Simulation summary

Q: What does PET-OMat-S (machine-learned potential) give for ordered Ta1.5Nb0.5O5 [Cm] (-0.75% biaxial strain in the (100) plane)?
A: The volume is 14 Å³/atom.

Q: What does GGA-PBEsol give for 4H-CSi [P63mc] (+2% uniaxial strain along [11-20], other dimensions held) (remark: without LO-TO splitting)?
A: The top optical phonon is 895 cm-1.
Experiment gives unstrained CSi (3-layer polytype, F-43m) a highest zone-centre phonon of 795 cm⁻¹ (Raman).

Task: estimate the GGA-PBE result for pyrite-type CoSe2 (+1% uniaxial strain along [111]).
Answer: volume 17 Å³/atom
In the lab, unstrained CoSe2 (Pa-3) shows a volume of 16.76 Å³/atom (diffraction).

Task: estimate the GGA-PBE result for FeCoGeSi [P21].
Answer: shortest distance from Si to its first shell of neighbours 2.315 Å and longest distance from Si to its first shell of neighbours 2.881 Å

Q: What does PBE+D3(BJ) give for B2NP [Cmm2] (at 1.5 GPa) (remark: doubtful: the gap is so narrow that the bands may be inverted)?
A: The mean electron mass is 0.41 m_e.

Q: What does GGA-PBE give for ErHfNi4 [P-3m1]?
A: The lattice constant a is 4.948 Å and the lattice constant c is 8.139 Å.

Task: estimate the GGA-PBE result for GeSiO4 [Imm2] (at 5 GPa).
Answer: volume 17 Å³/atom

Q: What does vdW-DF-C09 give for Al2CoNi [P4/mmm] (on the lattice of RuCoAl2)?
A: The density of states within about 0.2 eV of the Fermi level is 0.557 states/eV per atom, the mean Fermi velocity is 4.185 10⁵ m/s, the spin polarisation near the Fermi level is 10.31 % and the largest spin moment on one atom is 0.452 μB.

Q: What does PET-MAD-S 1.6+D3(BJ) (machine-learned potential) give for W3MoS8 [Imm2] (-2% uniaxial strain along [100])?
A: The volume is 18 Å³/atom.

Task: estimate the GGA-PBEsol result for ordered HfSi0.75Ge0.25 [P2/m].
Answer: density of states within about 0.2 eV of the Fermi level 0.456 states/eV per atom

Q: What does AM05 give for BeTe2Zn [P3m1]?
A: The calculated band gap is 1.7 eV.

Task: estimate the SevenNet-l3i5+D3(BJ) (machine-learned potential) result for gray As [R-3m] (-2.4% uniaxial strain along [1-100]) (remark: without LO-TO splitting).
Answer: top optical phonon 241 cm-1
When unstrained As (R-3m) is measured, the highest zone-centre phonon is 257 cm⁻¹ (A1g mode, crystalline arsenic, Raman).